DFT results

ordered Hf0.5Ti0.5O2 (space group Pc, No. 7), (001) in-plane biaxial strain of -2.4% | DFT-PBEsol | softest optical mode frequency at q = 0 (negative if unstable) 127.4 cm⁻¹
CSi7 (space group Pmm2, No. 25) | DFT (r2SCAN) | bulk modulus K 109 GPa
Y2BiO2 (space group I4/mmm, No. 139), (001) in-plane biaxial strain of -0.75% | PET-OMAD-S (machine-learned potential) | strain-induced change in total energy 1.335 meV atom⁻¹ | mean in-plane normal stress in the tension-positive convention -1.451 GPa
YFeCu (space group Imma, No. 74), (001) in-plane biaxial strain of -1% | DFT-PBE | total magnetic moment per atom 0.41 μB per atom
CaF2 (space group Fm-3m), +1% biaxial strain in the (111) plane, other dimensions held | DFT (LDA) | mean NN distance 2.311 angstrom | shortest Ca–neighbor distance in the first coordination shell 2.311 angstrom | distance from calcium to the furthest atom in its first coordination sphere 2.325 angstrom
TiO2-II (space group Pbcn) | PET-OMAD-S (machine-learned potential) | mean atomic volume 10.1 Å³ per atom; vs measured: TiO2 (P42/mnm): volume = 10.39 Å³/atom (diffraction)
AgGaV2O6 (space group P4/mmm, No. 123), cell parameters taken from AgInV2O6 | DFT-PBEsol | mean density of states in a window of roughly ±0.2 eV centred on E_F 0.305 states/eV per atom
InAlPAs (space group Pmm2, No. 25), uniaxial [100] strain of -2% | MS2 | calculated band gap 1.18 eV
Al2AsSb (space group P3m1) | SevenNet-l3i5 (machine-learned potential) | elastic tensor component C44 20.44 GPa | Hill-averaged Poisson ratio 0.313 | calculated Vickers hardness (empirical relation) 3.502 GPa | longitudinal wave velocity of the polycrystalline aggregate 4.697 km/s | polycrystalline transverse sound velocity 2.451 km/s | Debye temperature Θ_D from the average sound velocity 272.3 K
TaCr5N6 (space group P-6m2, No. 187), (0001) in-plane biaxial strain of -3% | MACE-MPA-0 (machine-learned potential) | mean atomic volume 8.3 Å³ per atom
CrMoO6 (space group P4/mmm, No. 123) | DFT-PBEsol | mean atomic volume 12.6 Å³ per atom
ZrFe6Ge6 (space group P6/mmm, No. 191), NSP calculation | DFT (LDA) (remark: doubtful: it includes the strain energy of another functional's geometry) | total energy with respect to the ferromagnetically initialised solution 34.77 meV per Fe atom
In2Al3PAs4 (space group Cm, No. 8) | DFT-PBE (remark: without LO-TO splitting) | ω_max(Γ) 401 cm⁻¹
half-Heusler HfNiSi, at 16 GPa | DFT-PBE | lattice parameter a 5.619 angstrom | volumetric mass density 9.930 g/cm³ | mean NN distance 2.433 angstrom | shortest Ni–neighbor distance in the first coordination shell 2.433 angstrom | distance from nickel to the furthest atom in its first coordination sphere 2.433 angstrom | volumetric strain -8.252 %
MgHfO3 (space group Cm) | DFT-PBE (remark: doubtful) | hole effective mass (harmonic mean over directions) 1.331 m_0
ZrTiO4 (space group P21) | r2SCANh | calculated min. direct gap 3.831 eV; vs measured: ZrTiO4 (alloy, Pbcn): band gap = 3.65 eV (diffuse reflectance at room temperature)
Al2PbSnO6 (space group Pmm2, No. 25) | DFT-PBEsol | E_f -1.62 eV per atom
HfZrNbN3 (space group I4mm, No. 107) | rSCAN (remark: doubtful: the average over energy may be far from the value at the Fermi level itself, and can even change the other way) | mean density of states in a window of roughly ±0.2 eV centred on E_F 0.311 states/eV per atom
PbZnTe2 (space group P-6m2, No. 187), at 1 GPa | PET-MAD-S 1.6+D3(BJ) (machine-learned potential) | mean atomic volume 35.9 Å³ per atom
caesium silver antimony iodide (space group P4/mmm, No. 123), uniaxial [110] strain of -0.75% | MACE-MPA-0 (machine-learned potential) | mean atomic volume 45.7 Å³ per atom
ordered SnSe0.5Te0.5 (space group P2_1/m, No. 11) | rev-vdW-DF2 | mean atomic volume 29.7 Å³ per atom
MoNi2Al (space group Fm-3m, No. 225) | MACE-MPA-0 (machine-learned potential) | elastic tensor component C11 183.7 GPa | elastic tensor component C12 194.3 GPa | elastic tensor component C44 77.74 GPa
Sn3Se2 (space group P21/m) | DFT-PBE | average nearest-neighbor distance at the 5-coordinate Se site 2.970 angstrom
Ge2Sc2Te5 (space group P-3m1, No. 164) | rVV10 | mean atomic volume 29.8 Å³ per atom